Simulation summary

We ran r2SCAN+rVV10 on Ga2AlAsSe3 (space group Cm, no. 8) and found that its atomic volume is 24 Å³ per atom.
When Zn5SeS4 (space group I-4m2, no. 119) is calculated with r2SCANh, the atomic volume is 20 Å³ per atom.
We ran HSE on Sr5Ta4O15 (space group P-3m1, no. 164) and found that its atomic volume is 13 Å³ per atom.
When Y3Ni4As4 (space group Immm, no. 71) is calculated with r²SCAN, the atomic volume is 16 Å³ per atom.
When rock-salt TiC (space group Fm-3m) is calculated with OFR2, the atomic volume is 10 Å³ per atom. As measured, TiC (Fm-3m) has a volume of 10.13 Å³/atom (diffraction).
When ZrNbH4 (space group P4/mmm, no. 123) is calculated with r²SCAN, the atomic volume is 8 Å³ per atom.
When Nd3Cu3Bi4 (space group I-43d, no. 220) is calculated with r²SCAN, the atomic volume is 25 Å³ per atom.
When AlV3O9 (space group C2/c, no. 15) is calculated with r²SCAN, the atomic volume is 15 Å³ per atom.
When Heusler Co2HfGa is calculated with r²SCAN, the atomic volume is 14 Å³ per atom.
When Sc2Co5AlB2 (space group P4/mbm, no. 127) is calculated with r²SCAN, the atomic volume is 11 Å³ per atom.
When Ge2As2Te5 (space group P-3m1) is calculated with optB86b-vdW, the atomic volume is 27 Å³ per atom.
We ran r2SCAN+U+rVV10 on 2H-CuAlO2 (space group P63/mmc, no. 194) and found that its atomic volume is 10 Å³ per atom. In experiments on CuAlO2 (P63/mmc), the volume is 9.99 Å³/atom (diffraction).
We ran r²SCAN on Cs2ZrF6 (space group P-3m1, no. 164) and found that its atomic volume is 20 Å³ per atom. In the lab, it shows a volume of 19.81 Å³/atom (diffraction).
When wolframite-type MgWO4 is calculated with r2SCAN+U, the atomic volume is 11 Å³ per atom. In the lab, it shows a volume of 11.00 Å³/atom (diffraction).
When Rb2LiAsO4 (space group Cmc21) is calculated with r²SCAN, the atomic volume is 17 Å³ per atom. In the lab, it shows a volume of 16.88 Å³/atom (diffraction).
When ZrP2O6F2 (space group P-3m1, no. 164) is calculated with HSE06+D3, the atomic volume is 14 Å³ per atom.